Simulation summary

Task: estimate the DFT-PBE result for LiPt₂Sn intermetallic (Fm3̄m, no. 225).
Answer: cell volume per atom 16.1 Å^3/atom

Task: estimate the DFT-PBEsol result for Sr₄Zn₂SiSb₃ (Cm, no. 8).
Answer: cell volume per atom 29.7 Å^3/atom

Task: estimate the optB86b-vdW result for ThOSe (P4/nmm).
Answer: cell volume per atom 19.0 Å^3/atom
Experiment gives ThOSe (P4/nmm) a volume of 18.88 Å³/atom (100 K, diffraction).

Q: What does r2SCAN+rVV10 give for Ba2Ru2HgAs2 (P4/mmm)?
A: The cell volume per atom is 25.1 Å^3/atom.

Task: estimate the DFT (r2SCAN) result for Cu3CdZnIn (Pmma).
Answer: cell volume per atom 14.9 Å^3/atom

Q: What does DFT (r2SCAN) give for the samarium yttrium palladium antimonide Sm₃Y₂Pd₂Sb (Fmm2, no. 42)?
A: The cell volume per atom is 26.5 Å^3/atom.

Q: What does DFT (r2SCAN) give for BaTa2O6 (P-31m)?
A: The cell volume per atom is 15.7 Å^3/atom.

Task: estimate the DFT (r2SCAN) result for Ni2IrZn2 (C2/m).
Answer: cell volume per atom 12.3 Å^3/atom

Q: What does DFT-PBEsol give for Ti2GaC MAX phase (P63/mmc)?
A: The cell volume per atom is 13.3 Å^3/atom.

Q: What does r2SCAN+rVV10 give for MgZnSeS (P3m1, no. 156)?
A: The cell volume per atom is 22.6 Å^3/atom.

Task: estimate the r2SCAN+rVV10 result for ZrPdBi intermetallic (F4̄3m, no. 216).
Answer: cell volume per atom 22.7 Å^3/atom

Task: estimate the r2SCAN+U result for Sr2MnZrO6 (Fm-3m).
Answer: cell volume per atom 12.4 Å^3/atom

Q: What does r2SCAN+rVV10 give for the barium lutetium indium oxide BaLuInO₄ (Pnma, no. 62)?
A: The cell volume per atom is 14.4 Å^3/atom.

Task: estimate the r2SCAN+rVV10 result for CsPdTe (P21/c).
Answer: cell volume per atom 34.3 Å^3/atom

Q: What does r2SCAN+rVV10 give for ThPt3Hg (I4/mmm) (no spin)?
A: The cell volume per atom is 19.5 Å^3/atom.

Task: estimate the DFT (r2SCAN) result for the yttrium technetium silicide YTcSi (P4/nmm, no. 129).
Answer: cell volume per atom 19.2 Å^3/atom